With GFN1-xTB (tight binding), we obtain for β-SiC ((111) in-plane biaxial strain of +2%, no out-of-plane cell relaxation) a calculated bandgap of 1.88 eV. In experiments on unstrained SiC (cubic 3C zincblende, F-43m), the band gap is 2.4 eV. Calculations on BePb3S4 in P-43m (on the lattice of BeCd3S4) with HSE06 yield a DOS within ~0.2 eV of E$_{F}$ of 0.098 states/eV per atom. Calculations on NiCo$_{3}$ in #123 with MACE-MPA-0 (machine-learned potential) yield an elastic constant C$_{11}$ of 163.6 GPa, an elastic constant C$_{12}$ of 251.1 GPa, an elastic constant C$_{13}$ of 188.2 GPa, an elastic constant C$_{33}$ of 251.7 GPa and an elastic constant C$_{44}$ of 147.8 GPa. With rVV10, we obtain for C$_{10}$H$_{12}$O$_{8}$ in #2 (at p = 1.5 GPa) a cell volume per atom of 8.7 Å^3/atom. Measurements on C10H12O8 (P-1) at ambient pressure find a volume of 9.93 Å³/atom (295 K, diffraction). With PBEsol, we obtain for Cs$_{2}$PtC$_{6}$N$_{6}$ in #162 an elastic constant C$_{33}$ of 13.22 GPa, an elastic constant C$_{44}$ of 6.88 GPa, a ν$_{VRH}$ of 0.369, a longitudinal wave velocity of the polycrystalline aggregate of 2.612 km/s, a transverse acoustic velocity v$_{T}$ in polycrystalline form of 1.189 km/s and an elastic-constant Debye temperature T$_{D}$ of 135.2 K. With sX-LDA, we obtain for C14H24Ge2 in C2/m (at 4 GPa) a calculated bandgap of 4.79 eV. Calculations on Co2Ni12CuAg in Cmmm with SevenNet-0 (machine-learned potential) yield a lowest q = 0 optical phonon frequency ν$_{opt}$ (minus sign if imaginary) of 94.94 cm^-1. Calculations on Li$_{2}$ThBi$_{2}$ in #164 (at p = 2 GPa) with r2SCAN yield a cell volume per atom of 27.4 Å^3/atom. With N12, we obtain for ZrAgZn$_{2}$ in #225 (remark: without LO-TO splitting) a highest phonon wavenumber at q = 0 (without LO–TO splitting) of 211 cm^-1. Calculations on Sr$_{2}$SbTaO$_{6}$ in #12 (at p = 6 GPa) with HSE06@PBE yield a calculated bandgap of 2.27 eV. With Stillinger-Weber (force field), we obtain for HgCd$_{3}$S$_{4}$ in #160 an elastic constant C$_{44}$ of 33.52 GPa, a ν$_{VRH}$ of 0.256, a longitudinal wave velocity of the polycrystalline aggregate of 4.487 km/s, a transverse acoustic velocity v$_{T}$ in polycrystalline form of 2.570 km/s and an elastic-constant Debye temperature T$_{D}$ of 291.1 K. With r²SCAN+D3(BJ), we obtain for CAuClSe in Cmcm a harmonic average of the effective mass of holes over crystal directions of 1.109 m_e. With HSE06+D3, we obtain for C$_{4}$H$_{6}$N$_{6}$O$_{3}$ in #15 a calculated bandgap of 3.44 eV. Calculations on La$_{4}$CuAg$_{5}$ in #38 with PET-MAD-S 1.6 (machine-learned potential) yield a Voigt–Reuss–Hill shear modulus of 15.39 GPa, a modulus of elasticity (Hill average) of 42.27 GPa, a ν$_{VRH}$ of 0.373, a longitudinal wave velocity of the polycrystalline aggregate of 3.181 km/s, a transverse acoustic velocity v$_{T}$ in polycrystalline form of 1.430 km/s and an elastic-constant Debye temperature T$_{D}$ of 163.0 K. Calculations on RbGaP in #12 with LDA yield a cell volume per atom of 23.9 Å^3/atom. With TASK, we obtain for RaN$_{2}$ in #15 (biaxially strained by +0.75% in the (010) plane) a DOS within ~0.2 eV of E$_{F}$ of 0.606 states/eV per atom. With PET-OMAD-S (machine-learned potential), we obtain for Sr$_{2}$AgPd$_{3}$Al$_{4}$ in #115 a formation energy of -0.61 eV atom⁻¹. With PBEsol, we obtain for Ba$_{2}$WO$_{5}$ in #62 (biaxially strained by +1% in the (001) plane) an E$_{strain}$ of 1.198 meV atom⁻¹ and a ⟨σ$_{∥}$⟩ (tension positive) of 1.471 GPa. With PET-OMat-S (machine-learned potential), we obtain for Sc2Co2Al in Immm (remark: without LO-TO splitting) a highest phonon wavenumber at q = 0 (without LO–TO splitting) of 348 cm^-1. Calculations on Ba$_{2}$SrPbS$_{4}$ in #10 (at the lattice parameters of Ba$_{2}$SrCaS$_{4}$) with HSE06 yield a calculated E$_{g}$ (direct) of 3.204 eV. With rev-vdW-DF2, we obtain for CS$_{2}$ in #136 a cell volume per atom of 26.2 Å^3/atom. With r2SCAN, we obtain for Na2SnMoN4 in I-4 a formation energy of -0.34 eV atom⁻¹. Calculations on ScTaC$_{2}$ in #59 (ε_[100] = -2%, uniaxial) with SevenNet-0 (machine-learned potential) yield an E$_{strain}$ of 4.530 meV atom⁻¹ and a stress along the uniaxial loading direction (positive for tension) of -5.879 GPa. With r²SCAN+rVV10, we obtain for ReCl6 in P-31m (-1% biaxial strain in the (0001) plane) a net magnetization of 0.14 μB/atom. With PBEsol+D3, we obtain for C6H5I2N in P212121 (+2% biaxial strain in the (010) plane) an electron effective mass of 1.78 m_e. Calculations on Ir2Pt2Ni3Al7 in P4/mmm with MACE-MPA-0 (machine-learned potential) yield a formation energy of -0.82 eV atom⁻¹. Calculations on Pb$_{2}$NaCuS$_{2}$F$_{2}$ in #115 with SevenNet-0 (machine-learned potential) yield a lowest q = 0 optical phonon frequency ν$_{opt}$ (minus sign if imaginary) of -127.9 cm^-1. Calculations on CdNi$_{5}$ in #65 with PBEsol yield a lowest q = 0 optical phonon frequency ν$_{opt}$ (minus sign if imaginary) of 128.4 cm^-1. With AM05, we obtain for TiMoCo$_{6}$ in #187 a DOS within ~0.2 eV of E$_{F}$ of 0.970 states/eV per atom. With r²SCAN+rVV10, we obtain for TaNbPdTe$_{6}$ in #8 a cell volume per atom of 27.4 Å^3/atom. With PET-OMAD-S (machine-learned potential), we obtain for Ta3Mo5 in P4/mmm a bulk modulus B$_{0}$ of 230 GPa. With SevenNet-l3i5 (machine-learned potential), we obtain for RuCo$_{2}$Ni$_{2}$Si$_{10}$ in #160 (ε_[0001] = -1.2%, uniaxial) a cell volume per atom of 13.4 Å^3/atom.